Calculated properties

orthorhombic Ga$_{2}$Al$_{2}$SbAs$_{3}$ (Amm2), -0.75% uniaxial strain along [010]; PBEsol; V/N: 24 Å³/atom
cubic V$_{4}$GaSe$_{8}$; r2SCAN; magnetization M: 0.4 Bohr magnetons per atom; vs lab value: V4GaSe8 (rhombohedral distorted lacunar spinel, R3m): saturation moment per atom 0.06538 μB (1.8 K, SQUID magnetometry)
orthorhombic zirconium chromium niobium nitride (ZrCrNbN$_{3}$) (Imm2); PBE; V/N: 11 Å³/atom
monoclinic Au$_{2}$CuSn$_{3}$ intermetallic (C2/m), -1% uniaxial strain along [010]; PBE; theoretical E$_{gap}$: 0.0 eV
rhombohedral potassium lithium tantalum oxide (KLiTa$_{2}$O$_{6}$) (R3), -1.5% biaxial strain in the (0001) plane; PBEsol; V/N: 12 Å³/atom
ordered In$_{0.5}$Ga$_{0.5}$S, two-dimensional (2D) nanosheet, -1.5% uniaxial strain in its plane, at right angles to a shortest lattice vector; MACE-MPA-0 (machine-learned potential); strain energy E$_{s}$: 1.185 meV atom⁻¹; uniaxial stress (tension positive): -0.799 N/m
rhombohedral aluminum gallium oxide (AlGaO$_{3}$) (R32); r2SCAN; theoretical E$_{gap}$: 4.8 eV; vs lab value: AlGaO3 (alloy, R-3c): band gap 6.45 eV (film, XPS energy-loss onset)
GaAlPSb (Pmm2); LDA (remark: without LO-TO splitting); highest-frequency Γ mode without LO–TO splitting: 407 1/cm